First-principles data

[DFT (r2SCAN)] Co3ZnC (Pm-3m) (remark: doubtful): mean atomic volume = 10.7 Å³ per atom
[DFT (r2SCAN)] MgLaScCd (Imm2): mean atomic volume = 26.7 Å³ per atom
[HSE06+D3(BJ)] niobia (Pmmn): mean atomic volume = 13.7 Å³ per atom [experiment: Nb2O5 (C2/c): volume 11.91 Å³/atom (diffraction)]
[DFT-PBEsol] ScAgTe2 (R3m): mean atomic volume = 28.1 Å³ per atom
[hybrid DFT (HSE06)] YGa2Si2 (P-3m1): mean atomic volume = 20.2 Å³ per atom
[DFT (r2SCAN)] LaGa2Sb (P4/mmm): mean atomic volume = 24.2 Å³ per atom
[DFT-PBEsol] SrFeIrSe6 (P312): mean atomic volume = 22.3 Å³ per atom
[DFT (LDA)] Na2Li2BaP2 (R-3m): mean atomic volume = 21.0 Å³ per atom